Calculated properties

PW91 run on Sr2TiNbO6 in I4/m, +1% [100] uniaxial strain finished: electronic DOS in a window of about ±0.2 eV centered on the Fermi energy = 0.215 states/eV per atom
LDA run on GeSi4C4Sn in P3m1, -1% biaxial strain in the (10-10) plane finished: electronic DOS in a window of about ±0.2 eV centered on the Fermi energy = 0.091 states/eV per atom
r2SCAN run on Tl2Ga2SeTe3 in Pmm2, at 4.5 GPa finished: electronic DOS in a window of about ±0.2 eV centered on the Fermi energy = 0.264 states/eV per atom
PBEsol run on Hf2Ti2VN5 in C2/m, +1% biaxial strain parallel to (001) finished: electronic DOS in a window of about ±0.2 eV centered on the Fermi energy = 0.397 states/eV per atom, strain-induced change in total energy = 3.602 meV/atom, mean biaxial stress (tension positive) = 5.832 GPa
PBEsol run on Ti9Nb in P-6m2, -3% [0001] uniaxial strain finished: electronic DOS in a window of about ±0.2 eV centered on the Fermi energy = 1.280 states/eV per atom, strain-induced change in total energy = 7.725 meV/atom, axial stress under uniaxial loading (tensile positive) = -4.519 GPa
LDA+SOC run on rhombohedral Sb in R-3m, at 2 GPa (remark: doubtful) finished: electronic DOS in a window of about ±0.2 eV centered on the Fermi energy = 0.091 states/eV per atom
PBE+SOC run on Si5C3Ge2 in I-4m2 finished: electronic DOS in a window of about ±0.2 eV centered on the Fermi energy = 0.209 states/eV per atom
WC run on ordered Hf0.5Zr0.5BiBr, freestanding sheet, both in-plane lattice constants changed by +0.5% finished: electronic DOS in a window of about ±0.2 eV centered on the Fermi energy = 0.509 states/eV per atom
PBE run on TiNbVN3 in P3m1, +0.8% biaxial strain in the (11-20) plane finished: electronic DOS in a window of about ±0.2 eV centered on the Fermi energy = 0.464 states/eV per atom, strain-induced change in total energy = 2.638 meV/atom, mean biaxial stress (tension positive) = 5.433 GPa
PBEsol run on CaMnBi2 in P4/nmm finished: electronic DOS in a window of about ±0.2 eV centered on the Fermi energy = 0.351 states/eV per atom, highest spin moment of any atom = 3.631 Bohr magnetons [experimental value: ordered moment = 3.68 μB (single crystal, for Mn, 50 K, single-crystal neutron diffraction)]
PBEsol run on stannite Cu2MnSnSe4 in I-42m, +1.8% shear strain between [001] and [100] finished: electronic DOS in a window of about ±0.2 eV centered on the Fermi energy = 0.211 states/eV per atom, spin polarisation near the Fermi level = 9.44 %, highest spin moment of any atom = 4.006 Bohr magnetons, strain-induced change in total energy = 0.608 meV/atom, shear component of the stress tensor = 0.467 GPa
optB88-vdW run on RuCoNiSi6 in P3m1, [11-20], [0001] shear strain component = +1.5% finished: electronic DOS in a window of about ±0.2 eV centered on the Fermi energy = 0.362 states/eV per atom
PBEsol run on NiPdSi2 in P2_1, +4.5% equibiaxial strain in (100), other strain components zero finished: electronic DOS in a window of about ±0.2 eV centered on the Fermi energy = 0.295 states/eV per atom, strain-induced change in total energy = 48.23 meV/atom, mean biaxial stress (tension positive) = 11.35 GPa
PBEsol+D3 run on LiCu4PBi2 in P4/mmm finished: electronic DOS in a window of about ±0.2 eV centered on the Fermi energy = 0.376 states/eV per atom
r2SCAN run on platinum monogermanide in P2_13, lattice parameters set to CoGe values finished: electronic DOS in a window of about ±0.2 eV centered on the Fermi energy = 0.387 states/eV per atom
PBEsol run on CoPd in Pmmn, +1.5% biaxial strain in the (010) plane, other dimensions held finished: electronic DOS in a window of about ±0.2 eV centered on the Fermi energy = 1.146 states/eV per atom, spin polarisation near the Fermi level = -76.68 %, highest spin moment of any atom = 1.870 Bohr magnetons, mean biaxial stress (tension positive) = 5.819 GPa [experimental value: unstrained CoPd (alloy, Fm-3m): ordered moment = 2 μB (for Co, neutron diffuse scattering)]